| Formula | Symmetry | Case | experimental value | Method | Remark | Result |
|---|---|---|---|---|---|---|
| La3CuN3 | P4/mmm | - | - | PET-OMat-S (machine-learned potential) | without LO-TO splitting | highest zone-center phonon 552 cm-1 |
| HfPb2 | Cmcm | - | - | GGA-PBEsol | - | bulk modulus 81 GPa |
| K2Li2SeTe | P4mm, no. 99 | -2.4% uniaxial strain along [110] | - | HISS | - | volume 26.8 Å³/atom |
| LaYCo | Immm, no. 71 | - | - | GGA-PBEsol | - | volume 24.6 Å³/atom |
| AuCu4Sn | F-43m, no. 216 | - | - | HSE | - | bulk modulus 112 GPa |
| CdHg2In3Sb3S3 | Cm | - | - | HSE | - | calculated band gap 0.36 eV |
| GaAg3 | P-6m2 | on the lattice of AuAg3 | - | r²SCAN | doubtful | mean Fermi velocity 11.45 10⁵ m/s |
| Ti2MnVPt4 | Cmmm, no. 65 | - | - | r²SCAN | - | volume 15.0 Å³/atom |
| PtAu2 | P-3m1 | - | - | r²SCAN | - | density 19.56 g/cm³; mean distance to the nearest neighbour 2.856 Å; lattice constant a 2.861 Å; lattice constant c 7.053 Å; mean distance from the Au site to its 12 nearest neighbours 2.872 Å |
| Ta3B4 | Immm, no. 71 | - | - | PET-OMAD-S (machine-learned potential) | - | formation energy -0.83 eV/atom |
| Li2RaGeSe4 | I-42m, no. 121 | +0.8% biaxial strain in the (001) plane | - | r²SCAN+D3(BJ)-ATM | - | volume 26.7 Å³/atom |
| L21 Co2MnGa | - | +1.5% uniaxial strain along [111] | - | PBEsol+DMFT | - | largest lasting moment of a d shell in the paramagnet 3.313 μB; largest instantaneous moment of a d shell 3.521 μB |
| 4H-zinc monosulfide | P63mc, no. 186 | -1% uniaxial strain along [11-20] | unstrained ZnS (phase not stated): static permittivity 8.32 (298 K, component 11, clamped, at 10 kHz) | r²SCAN | - | static dielectric constant 8.4 |
| Mg3Mn3Se4Te2 | P3m1, no. 156 | on the lattice of Mg3Zn3Se4Te2 | - | mTASK | - | magnetic moment 1.25 μB/atom |
| Sc3HgGa2 | P4/mmm, no. 123 | - | - | r²SCAN | - | formation energy -0.60 eV/atom |
| Ca2Zn2O2SeTe | P3m1, no. 156 | - | - | GGA-PBEsol | - | lowest optical phonon at the zone centre (negative if imaginary) 47.19 cm⁻¹ |
| Ga4PSb3 | R3m, no. 160 | - | - | r²SCAN | - | density of states within about 0.2 eV of the Fermi level 0.033 states/eV per atom |
| ZrCu2 | Cmcm, no. 63 | - | - | HSE | - | volume 15.9 Å³/atom |
| ScAlPAs | Cm, no. 8 | - | - | GGA-PBEsol | - | electron effective mass 1.45 m_e |
| Be2CdS2Se | Cmc21 | - | - | SCAN | - | hole mass (harmonic mean over directions) 0.445 m_e |
| TaW4Mo | P-3m1, no. 164 | - | - | MACE-MPA-0 (machine-learned potential) | - | shear modulus (Hill average) 132.9 GPa; Young's modulus (Hill average) 352.6 GPa; elastic constant C11 504.5 GPa; elastic constant C12 241.4 GPa; elastic constant C13 263.9 GPa; elastic constant C33 502.3 GPa |
| SrGeBr | R-3m, no. 166 | - | - | r²SCAN | - | formation energy -1.50 eV/atom |
| Bi2As3P3S12 | Pm, no. 6 | - | - | r²SCAN+D3(BJ) | doubtful: two programs disagree under rVV10 | hole mass (harmonic mean over directions) 1.588 m_e |
| SrMgPtGe2 | I-4m2, no. 119 | - | - | HSE | - | bulk modulus 79 GPa |
| Cs2Pb2O3 | I213, no. 199 | - | - | r²SCAN | - | static dielectric constant 9.2 |
| Rb2AgInCl6 double perovskite | Fm-3m | - | - | LDA (VWN) | - | calculated band gap 0.75 eV |
| BeHg3S4 | I-42m, no. 121 | - | - | HSE | - | formation energy -0.45 eV/atom |
| MgCdZnTe2Se | C2, no. 5 | - | - | GGA-PBEsol | - | hole mass (harmonic mean over directions) 0.258 m_e; shear modulus (Hill average) 15.81 GPa; Young's modulus (Hill average) 42.47 GPa; highest zone-centre vibration of the computed cell 289.9 cm⁻¹; energy of mixing from MgCdZnSe3 and MgCdZnTe3 in the Imm2 structure 16.21 meV/atom; Poisson's ratio (Hill average) 0.343 |
| ZnIn2GeO6 | P-3m1, no. 164 | on the lattice of ZnGa2GeO6 | - | r²SCAN+D3(BJ) | - | calculated smallest direct gap 0.209 eV |
| NiWO4 | P2/c | +2% biaxial strain in the (001) plane | unstrained NiWO4 (P2/c): ordered moment 2.25 μB (single crystal, for Ni, single-crystal neutron diffraction) | PBEsol+U | not the ground state | largest spin moment on one atom 1.781 μB |
| silver(I) hexafluoroantimonate | R-3, no. 148 | at 6 GPa | - | HSE | - | lowest optical phonon at the zone centre (negative if imaginary) 84.80 cm⁻¹ |
| CoIrGe2Si2 | R-3m, no. 166 | - | - | r²SCAN+rVV10 | - | formation energy -0.25 eV/atom |